Computed values

1. Ta2CN (P3m1, no. 156), under biaxial strain of -2% in the (0001) plane: r2SCAN lattice parameter a 3.186 Å, unit cell dimension c 5.992 Å, density 12.23 g/cm^3, average distance from each atom to its closest neighbor 2.034 Å, minimum first-shell distance around N 2.028 Å, longest center-to-vertex distance in the N coordination polyhedron 2.091 Å
2. Ta3Nb3As3Sb2P (C2, no. 5), under biaxial strain of -0.75% in the (001) plane: r2SCAN lattice parameter a 4.956 Å, unit cell dimension b 11.80 Å, unit cell dimension c 7.869 Å, density 10.02 g/cm^3, average distance from each atom to its closest neighbor 2.604 Å, minimum first-shell distance around Nb 2.598 Å
3. KNaMg2Bi2 (P4mm, no. 99): r2SCAN lattice parameter a 4.808 Å, unit cell dimension c 8.186 Å, density 4.639 g/cm^3, average distance from each atom to its closest neighbor 3.159 Å
4. half-Heusler HfPdSn (F-43m), at 0.5 GPa: r2SCAN lattice parameter a 6.310 Å, density 10.67 g/cm^3, average distance from each atom to its closest neighbor 2.733 Å, minimum first-shell distance around Pd 2.733 Å, longest center-to-vertex distance in the Pd coordination polyhedron 2.733 Å, relative change in volume ΔV/V_0 -0.361 % [expt.: HfPdSn (F-43m) at ambient pressure: a = 6.299 Å (diffraction)]
5. In2GaAlP4 (P3m1, no. 156), at 4 GPa: HSE06 lattice parameter a 3.943 Å, unit cell dimension c 13.05 Å, density 4.255 g/cm^3, average distance from each atom to its closest neighbor 2.395 Å, minimum first-shell distance around Ga 2.350 Å, longest center-to-vertex distance in the Ga coordination polyhedron 2.392 Å
6. Ge2BiSbSe5 (Cm): r2SCAN lattice parameter a 12.86 Å, unit cell dimension b 5.750 Å, unit cell dimension c 9.092 Å, density 5.828 g/cm^3, average distance from each atom to its closest neighbor 2.612 Å, interaxial angle β in the conventional cell 132.4 deg
7. Ba3OS2 (P-3m1, no. 164): HSE06 lattice parameter a 4.300 Å, unit cell dimension c 10.66 Å, density 4.789 g/cm^3, average distance from each atom to its closest neighbor 3.015 Å
8. Sc6As2PSe3 (C2/m): r2SCAN lattice parameter a 12.15 Å, unit cell dimension b 5.429 Å, unit cell dimension c 7.685 Å, density 4.742 g/cm^3, average distance from each atom to its closest neighbor 2.689 Å, interaxial angle β in the conventional cell 108.3 deg